According to EAM (force field), a (110) slab of AgTi₂ (I4/mmm, no. 139) (8.1-Å-thick slab) has a surface energy of 1.27 J/m^2.
At the PBE+D3(BJ) level, a (111) slab of body-centered cubic Au (8.6-Å-thick slab) shows an electronic density of states near the Fermi level (within about 0.2 eV) of 0.390 states/eV per atom.
According to DFT (PBE), CuTiSb (P6₃/mmc, no. 194) has an E_f of -0.17 eV atom⁻¹.
At the DFT-LDA level, a (101) film of CoSn2 (about 8 Å thick, with Sc for the outermost Sn) shows an electron work function of 4.05 eV.
According to r2SCAN meta-GGA, a (10-10)-oriented film of ordered Ta₀.₅Nb₀.₅C (approximately 8 Å thick, with Ge on the outermost C sites) has an electron work function of 5.20 eV.
According to DFT (PBEsol), the (10-10) surface of Rb2LiRhCl6 (P-3m1) (11.9 Å film) has an E_vac − E_CBM of 3.52 eV.
According to DFT (PBEsol), AlN (F-43m) has a polycrystalline shear modulus in the Voigt-Reuss-Hill approximation of 118.7 GPa, a Young's modulus E in the Hill approximation of 297.4 GPa, a c11 of 286.1 GPa, a c12 of 157.5 GPa, a c44 of 178.8 GPa and a ν_VRH of 0.253. Measurements on AlN (P63mc) find a shear modulus of 130 GPa (polycrystal, ultrasonic), a Young's modulus of 340 GPa (ceramic, 98% AlN) and a Poisson's ratio of 0.25 (ceramic, hot-pressed).
According to r²SCAN+D3(BJ), N substituting for B in ThB2C (R-3m) (1 in 12) has an electronic density of states near the Fermi level (within about 0.4 eV) of 0.280 states/eV per atom.
At the DFT-LDA level, a (100)-oriented film of SrSi (approximately 9 Å thick, with Zr on the outermost Sr sites) shows a mean distance to the closest neighbouring atom of 2.684 Å, a thickness d from the bottommost to the topmost atom of 6.895 Å and a shortest interatomic distance between a substituted site and the remainder of the film of 2.688 Å.
According to DFT (PBEsol), Rh3Te4 (C2/m) has a separation of the closest pair of atoms of 2.622 Å.
At the HSE06@PBE level, a (110) slab of zincblende InP (8.4-Å-thick slab) shows an E_vac − E_CBM of 3.84 eV. When it is measured, the electron affinity is 4.38 eV (single crystal, (110) face, photoelectric threshold minus gap).
According to rSCAN, the neutral point defect Teᵢ in WNbSTe₃ (P3m1, no. 156) (vs. pure elements, 24 atoms/cell) (remark: doubtful: it includes the strain energy of another functional's geometry) has an energy of formation of 3.14 eV.
According to HSE06 hybrid DFT, a (001) slab of GaCsS₂-mC16 (C2/c, no. 15) (8.3-Å-thick slab) has a calculated direct band gap of 3.615 eV.
At the DFT (PBEsol) level, a (001) slab of bcc Fe (4.2-Å-thick slab) shows a mean distance to the closest neighbouring atom of 2.408 Å, a vertical distance between the film's topmost and bottommost nuclei of 2.766 Å and a separation of the closest pair of atoms of 2.408 Å.
According to r2SCAN meta-GGA, ordered CaAs₂.₅P₀.₅ (Cm, no. 8) has a volume per atom of 22.9 Å³/atom.
According to DFT (PBE), BiIn (P6₃/mmc, no. 194) has an electronic density of states near the Fermi level (within about 0.4 eV) of 0.624 states/eV per atom.